{"formula": "La8Ag7AuO16", "sg": "P-1", "xc": "r2SCANh", "calculated band gap [eV]": 4.02}
{"formula": "Sr2GaPbN", "sg": "P21/m", "xc": "r2SCAN meta-GGA", "calculated band gap [eV]": 0.00}
{"formula": "Cu₁₆Zn₈Sn₇RuSe₂₄S₈", "sg": "P1", "xc": "r2SCAN meta-GGA", "calculated band gap [eV]": 0.33}
{"formula": "Ca₅CePd₆", "sg": "Cmmm", "xc": "r2SCAN meta-GGA", "calculated band gap [eV]": 0.00}
{"formula": "ordered AlSb₀.₁₂₅As₀.₈₇₅", "sg": "F4̄3m", "xc": "DD-r2SCANH with spin-orbit coupling", "calculated band gap [eV]": 1.76}
{"formula": "Zr5Pb3Ge", "sg": "P63/mcm", "xc": "r2SCAN meta-GGA", "calculated band gap [eV]": 0.00}
{"formula": "InTeS", "sg": "P21/c", "xc": "HSE06 hybrid DFT", "calculated band gap [eV]": 0.49}
{"formula": "LiBa₄B₃N₆", "sg": "Im3̄m", "xc": "r2SCAN meta-GGA", "calculated band gap [eV]": 2.62}
{"formula": "Sr₄V₄O₁₁", "sg": "R3̄m", "xc": "HSE06 hybrid DFT", "calculated band gap [eV]": 2.05}
{"formula": "CaBe₂N₂", "sg": "P3̄m1", "xc": "HSE06 hybrid DFT", "calculated band gap [eV]": 3.08}
{"formula": "SnIrSe", "sg": "Pbca", "xc": "HSE06 hybrid DFT", "calculated band gap [eV]": 1.24}
{"formula": "cadmium silicon diphosphide (CdSiP₂)", "sg": "I4̄2d", "xc": "DD-r2SCANH with spin-orbit coupling", "calculated band gap [eV]": 2.06, "observed": "band gap 2.2 eV (chalcopyrite, 0 K)"}
{"formula": "Hf2Ta2SiC3", "sg": "R3m", "case": "no spin", "xc": "r2SCAN meta-GGA", "calculated band gap [eV]": 0.00}
{"formula": "1T-titanium(IV) sulfide", "sg": "P3̄m1", "xc": "r2SCAN+rVV10", "calculated band gap [eV]": 0.13, "observed": "band gap 0.3 eV (give or take 0.1, an indirect gap, at an unstated temperature, by angle-resolved photoemission, on a nearly stoichiometric sample)"}
{"formula": "β-CsBiS₂", "xc": "DD-RSH-CAM with spin-orbit coupling", "calculated band gap [eV]": 2.68, "observed": "band gap 1.43 eV (β, CsSbS2 type)"}
{"formula": "CaGa₂As₂", "sg": "R3̄m", "xc": "G0W0 with spin-orbit coupling", "calculated band gap [eV]": 0.54}
{"formula": "AgCuMg₂₈Al₂O₃₂", "sg": "Cmmm", "xc": "r2SCANh", "calculated band gap [eV]": 2.24}
{"formula": "Mg₈Hg₃PdS₁₂", "sg": "P1", "xc": "HSE06 hybrid DFT", "calculated band gap [eV]": 1.56}
{"formula": "La24ZrTi11O60", "sg": "Pm", "xc": "HSE06 hybrid DFT", "calculated band gap [eV]": 5.14}
{"formula": "Rb₂Sn₂Te₃", "sg": "C2/c", "xc": "r2SCAN+rVV10", "calculated band gap [eV]": 0.78}
{"formula": "Mg2SiO4", "sg": "Cmc21", "xc": "HSE06 hybrid DFT", "calculated band gap [eV]": 6.75, "observed": "Mg2SiO4 (forsterite, olivine, Pnma): band gap 8.8 eV (approximate)"}
{"formula": "MgMnTe₂", "sg": "P3̄m1", "xc": "HSE06 hybrid DFT", "calculated band gap [eV]": 1.28}
{"formula": "BaMn₂₃F₄₈", "sg": "P1", "xc": "r2SCAN+U", "calculated band gap [eV]": 3.63}
{"formula": "TlAsO2", "sg": "Pbcm", "xc": "HSE06 hybrid DFT", "calculated band gap [eV]": 3.22}